Computed values

compound, symmetry, case, theory, remark, result, expt.
FeVBr₆, -, "freestanding sheet, strained -1.6% along both in-plane axes", GGA-PBEsol, not the ground state, DOS within ~0.2 eV of EF 1.471 states/eV per atom; DOS spin polarization near EF 12.04 %; maximum site-projected spin moment 3.548 μ_B; strain energy 2.205 meV/atom; average in-plane stress (tensile positive) -0.574 N/m, -
ZrSeTe, P-6m2, on the lattice of WSeTe, DFT-LDA, -, DOS within ~0.2 eV of EF 0.782 states/eV per atom, -
Ga₂Y, "P6/mmm, No. 191", -, WC, -, DOS within ~0.2 eV of EF 0.400 states/eV per atom; average Fermi velocity 6.492 10⁵ m/s, -
BiRuO3, R3c, -, r2SCAN meta-GGA, -, DOS within ~0.2 eV of EF 0.637 states/eV per atom, -
Ge5Si2C, P3m1, +0.5% biaxial strain in the (0001) plane, GFN1-xTB (tight binding), -, DOS within ~0.2 eV of EF 0.165 states/eV per atom; strain energy 0.626 meV/atom; mean in-plane normal stress in the tension-positive convention 0.876 GPa, -
MoHfN₂, "P6̄m2, No. 187", -, r²SCAN+rVV10, -, DOS within ~0.2 eV of EF 0.242 states/eV per atom; average Fermi velocity 2.394 10⁵ m/s, -
AlCdZn, "P4mm, No. 99", -, PBE+D3(BJ), -, DOS within ~0.2 eV of EF 0.285 states/eV per atom; average Fermi velocity 10.44 10⁵ m/s, -
Cr₂BaAs₂, "I4/mmm, No. 139", -, DFT-LDA, -, DOS within ~0.2 eV of EF 0.739 states/eV per atom; maximum site-projected spin moment 2.141 μ_B, "ordered moment = 1.88 μB (ThCr2Si2 type tetragonal, for Cr, 2 K, powder neutron diffraction)"
ZrAlC2, P4/mmm, -, GGA-PBEsol, -, DOS within ~0.2 eV of EF 0.602 states/eV per atom; average Fermi velocity 4.427 10⁵ m/s; arithmetic mean of the Voigt and Reuss shear moduli 107.6 GPa; polycrystalline Young's modulus (Hill) 273.4 GPa; elastic stiffness c11 363.7 GPa; elastic stiffness c12 134.1 GPa, -
PbGaAu₂Li₄, "R3m, No. 160", -, PBEsol+D3(BJ), -, DOS within ~0.2 eV of EF 0.290 states/eV per atom, -
MoB2, P63/mmc, +4.5% biaxial strain in the (11-20) plane, GGA-PBE, -, DOS within ~0.2 eV of EF 0.253 states/eV per atom; strain energy 77.28 meV/atom; mean in-plane normal stress in the tension-positive convention 27.04 GPa, -
AlCoTaTi, "Pmmm, No. 47", -, r2SCAN meta-GGA, -, DOS within ~0.2 eV of EF 1.016 states/eV per atom; average Fermi velocity 3.433 10⁵ m/s, -
HfTiCN, "P4/mmm, No. 123", "biaxially strained by +2% in the (001) plane, cell otherwise fixed", GGA-PBE, -, DOS within ~0.2 eV of EF 0.295 states/eV per atom; average Fermi velocity 6.652 10⁵ m/s; strain energy 17.75 meV/atom; mean in-plane normal stress in the tension-positive convention 12.11 GPa, -
GaAlSb2, Cm, -, AM05, -, DOS within ~0.2 eV of EF 0.386 states/eV per atom, -
AlCu₂Ag, "R3̄m, No. 166", P = 4 GPa, GGA-PBEsol, -, DOS within ~0.2 eV of EF 0.273 states/eV per atom, -
PtIr₂TiSi₄, "Pm, No. 6", uniaxial strain ∥ [010]: -1%, r2SCAN meta-GGA, -, DOS within ~0.2 eV of EF 0.440 states/eV per atom; strain energy 0.369 meV/atom; applied uniaxial stress (σ > 0 for tension) -0.849 GPa, -
CsCl-type IrAl, -, -, GGA-PBEsol, doubtful, DOS within ~0.2 eV of EF 0.255 states/eV per atom; average Fermi velocity 3.488 10⁵ m/s, -
TaSiC₂, "R3m, No. 160", -, WC, -, DOS within ~0.2 eV of EF 0.387 states/eV per atom; average Fermi velocity 3.706 10⁵ m/s, -
IrTiSi₂, "P2₁/m, No. 11", "biaxial ε∥ = +1%, (001) plane", r2SCAN meta-GGA, -, DOS within ~0.2 eV of EF 0.461 states/eV per atom; strain energy 2.117 meV/atom; mean in-plane normal stress in the tension-positive convention 2.538 GPa, -
InAc₃, "P6₃/mmc, No. 194", -, r2SCAN meta-GGA, -, DOS within ~0.2 eV of EF 1.235 states/eV per atom, -
HgSnTeSe, -, "freestanding sheet, in-plane uniaxial ε = -1.5%, ⊥ shortest lattice translation", DFT-LDA, "doubtful: the k-mesh, or the interpolation on it, may be too coarse", DOS within ~0.2 eV of EF 0.428 states/eV per atom, -
Pt2Si, P63/mmc, -, GGA-PBEsol, -, DOS within ~0.2 eV of EF 0.408 states/eV per atom, -
RuCuBaAs₂, "I4̄m2, No. 119", uniaxial strain ∥ [001]: +2%, r2SCAN meta-GGA, -, DOS within ~0.2 eV of EF 0.692 states/eV per atom; strain energy 1.451 meV/atom; applied uniaxial stress (σ > 0 for tension) 1.062 GPa, -
TaTiN2, Imm2, +1% biaxial strain in the (010) plane, GGA-PBEsol, -, DOS within ~0.2 eV of EF 0.693 states/eV per atom; average Fermi velocity 2.401 10⁵ m/s; strain energy 4.607 meV/atom; mean in-plane normal stress in the tension-positive convention 7.071 GPa, -
Pd, -, -, vdW-DF2, -, DOS within ~0.2 eV of EF 2.431 states/eV per atom; average Fermi velocity 2.375 10⁵ m/s; arithmetic mean of the Voigt and Reuss shear moduli 25.13 GPa; polycrystalline Young's modulus (Hill) 70.22 GPa; elastic stiffness c11 127.5 GPa; elastic stiffness c12 107.0 GPa, "shear modulus = 48.3 GPa, Young's modulus = 123 GPa (fcc), C11 = 224 GPa (single crystal, 298 K), C12 = 176.1 GPa (fcc)"
NiHgZn2, P4/mmm, -, DFT-LDA, -, DOS within ~0.2 eV of EF 0.366 states/eV per atom, -
AgS3, Im-3m, -, GGA-PBE, doubtful, DOS within ~0.2 eV of EF 0.449 states/eV per atom; average Fermi velocity 6.800 10⁵ m/s, -
Al₃Cu₂Ru₅, "P2/m, No. 10", P = 20 GPa, rSCAN, -, DOS within ~0.2 eV of EF 0.887 states/eV per atom, -
In₂Hf₃Sr₃C₂, "P4̄m2, No. 115", -, DFT-LDA, -, DOS within ~0.2 eV of EF 0.352 states/eV per atom, -
CoNiCu, Imm2, -, GGA-PBEsol, -, DOS within ~0.2 eV of EF 1.186 states/eV per atom; average Fermi velocity 2.307 10⁵ m/s; DOS spin polarization near EF -74.02 %; maximum site-projected spin moment 1.645 μ_B, -
ZrMoSiGe, Pmm2, on the lattice of ZrTiSiGe, GGA-PBEsol, -, DOS within ~0.2 eV of EF 0.888 states/eV per atom, -
NbTiSr₂O₆, "P4/mmm, No. 123", "under uniaxial strain of +3% in the [100] direction, other dimensions fixed", GGA-PBEsol, -, DOS within ~0.2 eV of EF 0.204 states/eV per atom; strain energy 11.22 meV/atom; applied uniaxial stress (σ > 0 for tension) 9.492 GPa, -